Computed values

SevenNet-0 (machine-learned potential) run on cubic CuBaH3 (space group Pm-3m) (remark: without LO-TO splitting) finished: ω_max(Γ) = 745 cm^-1
SevenNet-0 (machine-learned potential) run on orthorhombic Mg3Hf2O7 (space group Cmc21) (remark: without LO-TO splitting) finished: ω_max(Γ) = 718 cm^-1
PBEsol run on orthorhombic NiAl2 (space group Immm), (001) in-plane biaxial strain of -1.6% (remark: without LO-TO splitting) finished: ω_max(Γ) = 455 cm^-1
PBE+D3(BJ) run on rhombohedral Sb2Te3 (diantimony tritelluride) (space group R-3m) (remark: without LO-TO splitting) finished: ω_max(Γ) = 169 cm^-1 [observed: highest zone-centre phonon 165 cm⁻¹ (rhombohedral, Raman spectroscopy)]
PBE run on wurtzite aluminium nitride (remark: without LO-TO splitting) finished: ω_max(Γ) = 708 cm^-1 [observed: AlN (F-43m): highest zone-centre phonon 646 cm⁻¹ (film, infrared spectroscopic ellipsometry)]
LDA run on L10 PtZn, (001) in-plane biaxial strain of +2% (remark: without LO-TO splitting) finished: ω_max(Γ) = 207 cm^-1
PET-OMAD-S+D3(BJ) (machine-learned potential) run on cubic Cu2O (red copper oxide) (space group Pn-3m), +4.5% equibiaxial strain in (001), other strain components zero (remark: without LO-TO splitting) finished: ω_max(Γ) = 589 cm^-1 [observed: unstrained Cu2O (cuprite, Pn-3m): highest zone-centre phonon 605 cm⁻¹ (single crystal, infrared reflectance with Kramers-Kronig transformation)]
LDA run on CaFCl (space group P4/nmm), +0.75% biaxial strain in the (001) plane (remark: without LO-TO splitting) finished: ω_max(Γ) = 353 cm^-1
PET-OMat-S (machine-learned potential) run on orthorhombic TiIrSi2 (space group Pmmm) (remark: without LO-TO splitting) finished: ω_max(Γ) = 385 cm^-1
MACE-MPA-0 (machine-learned potential) run on CuPt-ordered InGaP2 (space group R3m), (0001) in-plane biaxial strain of +3% (remark: without LO-TO splitting) finished: ω_max(Γ) = 335 cm^-1 [observed: unstrained InGaP2 (alloy, F-43m): highest zone-centre phonon 372 cm⁻¹ (infrared transmission)]
MACE-MPA-0 (machine-learned potential) run on anti-rutile dititanium nitride (remark: without LO-TO splitting) finished: ω_max(Γ) = 565 cm^-1
PBEsol run on zincblende zinc monosulfide (space group F-43m), (110) in-plane biaxial strain of -0.75% (remark: without LO-TO splitting) finished: ω_max(Γ) = 286 cm^-1 [observed: unstrained ZnS (F-43m): highest zone-centre phonon 278 cm⁻¹ (at 16 K, by Raman scattering)]
PET-OMat-S (machine-learned potential) run on hexagonal TaP (tantalum monophosphide) (space group P-6m2), +2.4% equibiaxial strain in (0001), other strain components zero (remark: without LO-TO splitting) finished: ω_max(Γ) = 349 cm^-1 [observed: unstrained TaP (non-centrosymmetric body-centred tetragonal (NbAs type), I41md): highest zone-centre phonon 410.9 cm⁻¹ (single crystal, 300 K, polarized micro-Raman)]
PBEsol run on hexagonal TiMoN2 (space group P-6m2), using the HfMoN2 cell parameters (remark: without LO-TO splitting) finished: ω_max(Γ) = 545 cm^-1
PET-MAD-S 1.6 (machine-learned potential) run on rock-salt LiCl (space group Fm-3m), -2% uniaxial strain along [111] (remark: without LO-TO splitting) finished: ω_max(Γ) = 198 cm^-1 [observed: LiCl (Fm-3m): highest zone-centre phonon 201 cm⁻¹ (film, far-infrared transmission)]
revPBE run on trigonal AlYO3 (space group P3m1) (remark: doubtful: it relaxed to a cell whose proportions differ from the given one's by over 8%; without LO-TO splitting) finished: ω_max(Γ) = 781 cm^-1